DFT results

SrSe (R3m), on the lattice of SrS by vdW-DF-cx → calculated band gap 2.0 eV; vs experiment: unstrained SrSe (NaCl type, Fm-3m): optical gap 3.73 eV (300 K, absorption edge)
Rh3PtGa2 (P-3m1) by PBEsol → density of states within about 0.2 eV of the Fermi level 0.552 states/eV per atom, shear modulus (Hill average) 46.73 GPa, Young's modulus (Hill average) 131.3 GPa, elastic constant C11 322.4 GPa, elastic constant C12 231.2 GPa, elastic constant C13 146.8 GPa
Ca5S4Se (C2/m) by PBEsol → volume 23 Å³/atom
W2RuCuAl8 (P312, #149) by r2SCAN → volume 15 Å³/atom
strontium hafnium selenide (SrHfSe3) (P-1, #2) by PBEsol (remark: without LO-TO splitting) → highest zone-center phonon frequency 225 cm-1
hafnium diselenide (HfSe2) (R-3m, #166), at 2 GPa by LDA (remark: doubtful: the gap is so narrow that the bands may be crossed or inverted) → calculated smallest direct gap 1.232 eV; vs experiment: HfSe2 (1T, P-3m1) at ambient pressure: smallest direct gap 2.02 eV (reflectivity)
CaNiC (P42/mmc) by PBEsol → density 3.986 g/cm³, mean distance to the nearest neighbour 2.037 Å, lattice constant a 3.569 Å, lattice constant c 7.247 Å, mean distance from the C site to its 2 nearest neighbours 1.784 Å
MgHgO2 (R-3m, #166), +1.2% uniaxial strain along [0001] by r2SCAN → lattice constant a 3.186 Å, lattice constant c 18.34 Å, density 7.937 g/cm³, mean distance to the nearest neighbour 2.035 Å, longest distance from O to its first shell of neighbours 2.118 Å, mean transverse strain -0.303 %
SbTe2 (C2/m, #12) by HSE06+D3(BJ) → calculated smallest direct gap 0.442 eV
33R-SiC (R3m), +1% biaxial strain in the (11-20) plane, other dimensions held by PBEsol → mean distance to the nearest neighbour 1.894 Å, shortest distance from C to its first shell of neighbours 1.893 Å, longest distance from C to its first shell of neighbours 1.911 Å
germanium disulfide (GeS2) (P63/mmc, #194) by rev-vdW-DF2 → density of states within about 0.2 eV of the Fermi level 0.420 states/eV per atom, energy relative to the I-42d structure 391.9 meV/atom
Ca4Zn3HgAs4 (P1, #1) by r2SCAN → volume 23 Å³/atom